Simulation summary

[LDA] LaSn3 (space group R-3m, #166): ρ = 7.89 g/cm³, E_hull (compound itself excluded from the hull) = 35 meV per atom, density of states at the Fermi energy = 0.53 per eV per atom
[r²SCAN] La8LuSc5Al2O24 (space group P-1): εs = 33.1
[HSE06] Cs3Ag2GaS4 (space group P2_1/c, #14): calculated lowest direct bandgap = 3.09 eV
[HSE06] YRuO4 (space group P21/c): calculated lowest direct bandgap = 1.89 eV, calculated band-gap energy (incl. SOC) = 1.82 eV
[r²SCAN] YMnC2 (space group Cmcm, #63), (130) face: surface energy per unit area = 1.64 J/m^2
[r²SCAN] WMoAlB2 (space group Cmcm, #63): ρ = 9.86 g/cm³, E_hull (compound itself excluded from the hull) = 51 meV per atom, cohesive energy per atom = 6.30 eV per atom, density of states at the Fermi energy = 0.34 per eV per atom
[r²SCAN+rVV10] RbPrSe4 (space group C2): V/N = 30.9 Å3/atom
[PBEsol] PbGa2O4 (space group Pnma): ρ = 7.05 g/cm³, E_hull (compound itself excluded from the hull) = 58 meV per atom
[AMSET without the carriers' screening of phonons (r²SCAN's bands fitted to HSE06's, with spin-orbit coupling)] ordered GeSe0.5S0.5 (space group Pmc2_1, #26), temperature: 900, bands: hse06, carriers: electrons, doping: 19: μn at 900 K from AMSET = 17 cm² V⁻¹ s⁻¹, electron drift mobility along the second-best axis at T = 900 K from AMSET = 16 cm² V⁻¹ s⁻¹, polar optical phonon (POP) fraction of intrinsic electron scattering at 900 K = 79 %, Fröhlich scattering rate for electrons in the pristine material at 900 K = 165.0 per ps, AMSET-calculated mobility at 900 K for an electron concentration of 10¹⁹ cm⁻³ = 16 cm² V⁻¹ s⁻¹, electron conductivity σn at 900 K (10¹⁹ electrons/cm³, AMSET) = 26 S/cm
[r²SCAN] RhIr4 (space group I4/m, #87): magnetization M = 0.00 μB/atom
[r²SCAN+rVV10] HgBr2 (space group P-3m1, #164): ρ = 6.80 g/cm³, E_hull (compound itself excluded from the hull) = 19 meV per atom, cohesive energy per atom = 1.76 eV per atom [experiment: HgBr2 (Cmc21): cohesive energy 1.57 eV per atom (heats of formation); HgBr2 (rhombic, Cmc21): density 6.109 g/cm³ (298 K)]
[r²SCAN] SiC (space group Pbam): V/N = 10.5 Å3/atom [experiment: SiC (24-layer polytype, R3m): volume 10.37 Å³/atom (diffraction)]